Simulation summary

Compound & Space group & Case & observed & Method & Remark & Result \\
\hline
W3MoCr2 & P4/mmm & (110) surface, 4.3 Å film & - & HSE06 & - & work function 4.73 eV \\
wolframite-type scandium niobate & - & scandium-site gold, site fraction 1/4 & - & r2SCAN & - & net spin moment of the cell 2 μB; largest spin moment on one atom 0.915 μB \\
tetragonal Al₂Cu₂Ca & P4/nmm & - & - & PBEsol & - & lowest optical phonon at the zone centre (negative if imaginary) 41.37 cm⁻¹ \\
Sc3ZnO & Pm-3m & F substituting for O, 1 in 7 & - & r2SCAN & - & lattice constant a 4.355 Å; mean distance from the doped site to its 6 nearest neighbours 2.234 Å; change in volume per atom 0.630 % \\
trigonal samarium oxysulfide & P3̄m1 & - & volume = 17.56 Å³/atom (diffraction) & SevenNet-0 (machine-learned potential) & - & volume 18.0 Å³/atom \\
IrNiSi & P4/nmm & (100) surface, 12.2 Å film & - & TM & - & work function 5.16 eV \\
hexagonal AlTi₄GeN₂ & P6̄m2 & (112̄0) face, film thickness 6.0 Å & - & HISS & doubtful: it includes the strain energy of another functional's geometry & surface energy 2.16 J/m2 \\
CoPdGe2Si2 & R3m & (11-20) surface, 5.9 Å film & - & r2SCAN & - & surface energy 1.18 J/m2 \\
tetragonal TaHfGe & I4/mmm & germanium-site silicon, site fraction 1/10 & - & PBEsol & - & density of states within about 0.4 eV of the Fermi level 0.464 states/eV per atom \\
W5Si3 & C2/c & In substituting for W (6-fold site), 1 in 20 & - & r2SCAN & - & density of states within about 0.4 eV of the Fermi level 0.546 states/eV per atom \\
orthorhombic SnCdPb₂S₄ & Pmm2 & neutral antisite tin on the lead sublattice (site 2 of 2), relative to the pure elements, supercell of 32 atoms & - & r2SCAN+rVV10+SOC & - & formation energy 0.32 eV \\
TiVAl2 & P4/mmm & neutral Al vacancy, 36-atom cell & - & r2SCAN+D3(BJ) & - & density of states within about 0.4 eV of the Fermi level 0.737 states/eV per atom \\